Calculated properties

## beta-tridymite SiO2 (P63/mmc)
DFT (PBEsol) results
cell volume per atom: 17.1 Å³/atom
experimental value: volume 15.23 Å³/atom (diffraction)

## Pt3Ni4 (Cm), no spin
DFT (PBE) results
lattice parameter along the a axis: 8.350 Å
lattice parameter b: 3.740 Å
cell parameter along the c axis: 5.884 Å
volumetric mass density: 14.97 g cm⁻³
average distance from each atom to its closest neighbor: 2.561 Å